First-principles data

At the GGA-PBE level, PbCdTe2 (C2/m) (-1% biaxial strain in the (001) plane) shows a lattice parameter along the a axis of 14.66 angstrom, a unit cell dimension b of 4.441 angstrom, a c lattice constant of 7.813 angstrom, a ρ_calc of 7.616 g cm⁻³, a mean NN distance of 3.100 angstrom and a shortest Cd nearest-neighbour distance of 3.042 angstrom.
According to PBE+D3(BJ), Ta3NbS7Se (P3m1) (-3% biaxial strain in the (0001) plane) has a lattice parameter along the a axis of 3.219 angstrom, a c lattice constant of 23.80 angstrom, a ρ_calc of 7.304 g cm⁻³, a mean NN distance of 2.456 angstrom, a shortest Se nearest-neighbour distance of 2.573 angstrom and a maximum first-shell bond length around selenium of 2.573 angstrom.
At the GGA-PBEsol level, ordered Cs0.5Rb0.5Cl (P4/mmm) shows a lattice parameter along the a axis of 5.644 angstrom, a c lattice constant of 3.991 angstrom, a ρ_calc of 3.779 g cm⁻³ and a mean NN distance of 3.456 angstrom.
According to PBE+U, beta-CsCoO2 has a lattice parameter along the a axis of 6.150 angstrom, a unit cell dimension b of 12.44 angstrom and a c lattice constant of 8.383 angstrom. When it is measured, a = 5.994, b = 12.253, c = 8.274 Å (300 K, neutron powder diffraction, on the paper's own axes).
At the GGA-PBEsol level, NaLiCu2Se2 (Immm) (+1% biaxial strain in the (001) plane) shows a lattice parameter along the a axis of 5.535 angstrom, a unit cell dimension b of 10.22 angstrom, a c lattice constant of 10.71 angstrom, a ρ_calc of 3.454 g cm⁻³, a mean NN distance of 2.401 angstrom and a shortest Cu nearest-neighbour distance of 2.242 angstrom.
According to GGA-PBEsol, LaH2F (P6/mmm) (-3% uniaxial strain along [11-20]) has a lattice parameter along the a axis of 4.143 angstrom, a c lattice constant of 4.618 angstrom, a ρ_calc of 3.950 g cm⁻³, a mean NN distance of 2.313 angstrom, a shortest F nearest-neighbour distance of 2.309 angstrom and a maximum first-shell bond length around fluorine of 2.309 angstrom.
According to r²SCAN, Sr2ZrSnO6 (I4/m) (+0.75% biaxial strain in the (001) plane) has a lattice parameter along the a axis of 5.785 angstrom, a c lattice constant of 8.240 angstrom, a ρ_calc of 5.794 g cm⁻³, a mean NN distance of 2.177 angstrom, a shortest Zr nearest-neighbour distance of 2.072 angstrom and a maximum first-shell bond length around zirconium of 2.097 angstrom.
According to PBE+U, FeNiGe2O6 (C2/c) has a lattice parameter along the a axis of 9.839 angstrom, a unit cell dimension b of 9.129 angstrom, a c lattice constant of 5.257 angstrom and a β (conventional cell) of 102.6 °.
According to GGA-PBE, TmCo9Si4 (I4/mcm) has a lattice parameter along the a axis of 7.677 angstrom and a c lattice constant of 11.41 angstrom.
According to GGA-PBE, ordered Sn0.2Si0.3Ge0.5 (R3m) has a lattice parameter along the a axis of 4.136 angstrom, a c lattice constant of 50.74 angstrom, a ρ_calc of 4.537 g cm⁻³, a mean NN distance of 2.475 angstrom, a shortest Sn nearest-neighbour distance of 2.599 angstrom and a maximum first-shell bond length around tin of 2.680 angstrom.
According to PBE+D3(BJ), AlB3N3P (P3m1) (at 0.5 GPa) has a lattice parameter along the a axis of 2.567 angstrom, a c lattice constant of 11.52 angstrom, a ρ_calc of 3.343 g cm⁻³, a mean NN distance of 1.675 angstrom, a shortest B nearest-neighbour distance of 1.560 angstrom and a maximum first-shell bond length around boron of 1.610 angstrom.
At the GGA-PBEsol level, HfZrGe2O8 (I-4) (+1.5% biaxial strain in the (001) plane) shows a lattice parameter along the a axis of 4.933 angstrom, a c lattice constant of 10.38 angstrom, a ρ_calc of 7.141 g cm⁻³, a mean NN distance of 1.853 angstrom, a shortest Hf nearest-neighbour distance of 2.153 angstrom and a maximum first-shell bond length around hafnium of 2.238 angstrom.
According to GGA-PBEsol, CdGa2O4 (R3m) has a lattice parameter along the a axis of 5.958 angstrom, a c lattice constant of 16.30 angstrom, a ρ_calc of 6.279 g cm⁻³, a mean NN distance of 1.961 angstrom, a shortest Ga nearest-neighbour distance of 1.846 angstrom and a maximum first-shell bond length around gallium of 2.059 angstrom. Experimentally, CdGa2O4 (spinel, Fd-3m) has a density of 6.62 g/cm³ (X-ray density).
At the GGA-PBEsol level, CoNiCu (P3m1) shows a lattice parameter along the a axis of 2.462 angstrom, a c lattice constant of 6.098 angstrom, a ρ_calc of 9.396 g cm⁻³ and a mean NN distance of 2.434 angstrom.
At the GGA-PBE level, GeSiN2O (Cm) (-1% uniaxial strain along [100]) shows a lattice parameter along the a axis of 5.617 angstrom, a unit cell dimension b of 9.192 angstrom, a c lattice constant of 5.037 angstrom, a ρ_calc of 3.696 g cm⁻³, a mean NN distance of 1.720 angstrom and a shortest N nearest-neighbour distance of 1.725 angstrom.
At the r²SCAN level, TaNb4CN4 (Amm2) shows a lattice parameter along the a axis of 2.872 angstrom, a unit cell dimension b of 2.971 angstrom, a c lattice constant of 25.71 angstrom, a ρ_calc of 9.395 g cm⁻³, a mean NN distance of 2.225 angstrom and a shortest Ta nearest-neighbour distance of 2.195 angstrom.